Simulation summary

Crystal & Symmetry & Case & Theory & Result & measured \\
\hline
C15 ZrZn$_{2}$ & - & at 2 GPa & WC & density of states within about 0.2 eV of the Fermi level 1.273 states/eV per atom & - \\
B2 CoAl & Pm-3m & on the lattice of CoGa & DFT (PBE) & magnetic moment 0.00 μB per atom & - \\
rhombohedral CdZnSeTe & R3m & +1.6% biaxial strain in the (0001) plane & DFT (PBE) & volume 30.0 Å³ per atom & - \\
willemite-II Si$_{3}$N$_{4}$ & - & +1.5% uniaxial strain along [111] & DFT (PBEsol) & volume 9.7 Å³ per atom & unstrained Si3N4 (P63/m): volume = 10.39 Å³/atom (200 K, diffraction) \\
tetragonal ThRu$_{2}$Sn$_{2}$ & I4/mmm & on the lattice of ThRu2Ge2 & DFT (PBEsol) & density of states within about 0.2 eV of the Fermi level 0.463 states/eV per atom & - \\
trigonal PdAuSn$_{2}$ & P-3m1 & -0.75% uniaxial strain along [0001] & rSCAN & computed band gap 0.00 eV & - \\
monoclinic ZrPt$_{3}$S$_{4}$Se$_{4}$ & P2/m & - & rVV10 & volume 21.7 Å³ per atom & - \\
monoclinic ZnCl$_{2}$ & C2/m & - & rev-vdW-DF2 & density 3.565 g/cm³; mean distance to the nearest neighbour 2.473 Å; lattice constant a 6.170 Å; lattice constant b 3.562 Å; lattice constant c 5.777 Å; β of the conventional cell 90.04 ° & ZnCl2 (α, I-42d): density = 2.91 g/cm³ \\
monoclinic RuPdPt$_{2}$Ge$_{4}$ & Pm & on the lattice of RuPdNi2Ge4 & DFT (PBEsol) & computed band gap 0.00 eV & - \\
Na2WO4 & Fd-3m & - & DFT (PBE) & formation energy -2.15 eV per atom & formation enthalpy = -370.2 kcal/mol (298 K) \\
trigonal ScGe$_{2}$SbSe$_{5}$ & P3m1 & - & DFT-LDA & volume 22.7 Å³ per atom & - \\
tetragonal ordered Hf$_{0.75}$Zr$_{0.25}$O$_{2}$ & P-4m2 & +2% biaxial strain in the (110) plane & DFT (PBEsol) & electron effective mass 1.02 electron masses & - \\
WNbP2Br2 & P-6m2 & biaxially strained by +1.6% in the (0001) plane, cell otherwise fixed & rev-vdW-DF2 & mean distance to the nearest neighbour 2.568 Å; shortest distance from Br to its first shell of neighbours 2.674 Å; longest distance from Br to its first shell of neighbours 2.674 Å & - \\
monoclinic HfZr$_{5}$C$_{3}$N$_{3}$ & Cm & on the lattice of HfTi5C3N3 & WC & density of states within about 0.4 eV of the Fermi level 0.203 states/eV per atom & - \\
wurtzite MgTe & - & +1.6% biaxial strain in the (11-20) plane & DFT (PBE) & lattice constant a 4.646 Å; lattice constant c 7.619 Å; density 3.599 g/cm³; mean distance to the nearest neighbour 2.826 Å; shortest distance from Te to its first shell of neighbours 2.826 Å; longest distance from Te to its first shell of neighbours 2.847 Å & unstrained MgTe (wurtzite, P63mc): a = 4.54, c = 7.39 Å (298 K), density = 3.85 g/cm³ \\
tetragonal ordered Zr$_{0.5}$Hf$_{0.5}$N & P4/mmm & - & PET-OMat-S (machine-learned potential) & bulk modulus 247 GPa & - \\
monoclinic LuNbSe$_{6}$ & Pm & - & PBE+D3(BJ) & formation energy -0.86 eV per atom & - \\
tetragonal La$_{2}$AuAgSb$_{4}$ & P-4m2 & - & DFT (PBEsol) & volume 25.4 Å³ per atom & - \\
trigonal Ge$_{5}$Si & P3m1 & at 1 GPa & r2SCAN+SOC & computed band gap 0.60 eV & - \\
hcp Rh & P63/mmc & - & revPBE & volume 14.3 Å³ per atom & Rh (Fm-3m): volume = 13.75 Å³/atom (diffraction) \\
BaH2GeO4 & I-42d & - & HSE06@PBE & computed smallest direct gap 6.255 eV & - \\
TaNb4N5 & Cm & +1.5% biaxial strain in the (001) plane & rev-vdW-DF2 & density of states within about 0.2 eV of the Fermi level 0.102 states/eV per atom & - \\
monoclinic LiGeTaO$_{5}$ & C2/c & +2.4% uniaxial strain along [010] & DFT (PBEsol) & computed band gap 3.81 eV & - \\
ordered GeS$_{0.75}$Se$_{0.25}$ & - & ultrathin sheet, on the lattice of Sn4S3Se & r2SCAN+rVV10 & ionization energy 5.45 eV & - \\